First-principles data

Ni2Pt2Al (space group C2/m) by EAM (force field) => compression modulus 180 GPa
Mg2PbZnSe4 (space group I-42m, tetragonal), same cell size and shape as Mg2HgZnSe4 by HSE06 (remark: without LO-TO splitting) => maximum zone-center phonon frequency (no LO-TO splitting) 304 cm-1
HfGaAl (space group P4/nmm, tetragonal) by MACE-MPA-0 (machine-learned potential) => c44 44.54 GPa, Hill-averaged Poisson ratio 0.263, v_L (polycrystal) 4.699 km s⁻¹, transverse wave speed c_T in a polycrystalline solid 2.663 km s⁻¹, Debye temperature (elastic) 340.0 K
strontium titanium oxide (space group R-3, rhombohedral), under biaxial strain of +1.5% in the (10-10) plane by HISS => calculated VBM–CBM gap 6.09 eV; vs experiment: unstrained SrTiO3 (Pm-3m): band gap 3.2 eV (powder, photoelectrochemical photocurrent spectrum)
SbSeCl (space group C2/m, monoclinic) by PET-MAD-S 1.6+D3(BJ) (machine-learned potential) => volume per atom 27.3 Å3/atom
AuNiSb2 (space group P-3m1, trigonal) by PBEsol => density of electronic states g(E) within roughly 0.2 eV on either side of the Fermi level 0.424 states/eV per atom, average band velocity magnitude at E_F 7.038 10⁵ m/s, VRH shear modulus G 30.88 GPa, aggregate Young's modulus Y (VRH) 84.73 GPa, c11 155.2 GPa, c12 95.99 GPa
Be3Cd3SeTe5 (space group P3m1, trigonal) by PET-MAD-S 1.6 (machine-learned potential) => minimum optical phonon frequency ω_min at the Γ point (imaginary modes negative) 22.27 cm-1
Ba2CuNiO4 (space group C2/m), -1% biaxial strain in the (001) plane by evGW0@r²SCAN => calculated VBM–CBM gap 2.24 eV
MgCuPdZn (space group F-43m, cubic) by MACE-MPA-0 (machine-learned potential) (remark: without LO-TO splitting) => maximum zone-center phonon frequency (no LO-TO splitting) 259 cm-1
Li2BeSnSe4 (space group I-4, tetragonal) by r²SCAN => calculated minimum direct band gap 2.322 eV
Ag2Ga2S3Te (space group C2, monoclinic) by DD-RSH-CAM => calculated minimum direct band gap 2.268 eV
Nb2MoO8 (space group Cm, monoclinic) by r²SCAN => calculated VBM–CBM gap 1.69 eV
vacancy-ordered double perovskite cesium hexabromohafnate (space group Fm-3m, cubic), initially in the Fm-3m phase by r²SCAN+D3(BJ) (remark: without LO-TO splitting) => maximum zone-center phonon frequency (no LO-TO splitting) 203 cm-1
tetragonal scheelite bismuth orthovanadate by vdW-DF2 => E_f -2.27 eV atom⁻¹
NbOsSb (space group F-43m, cubic) by HSE12 (remark: without LO-TO splitting) => maximum zone-center phonon frequency (no LO-TO splitting) 208 cm-1
YScAu2Ge2 (space group P3m1, trigonal) by MACE-MPA-0 (machine-learned potential) (remark: without LO-TO splitting) => maximum zone-center phonon frequency (no LO-TO splitting) 199 cm-1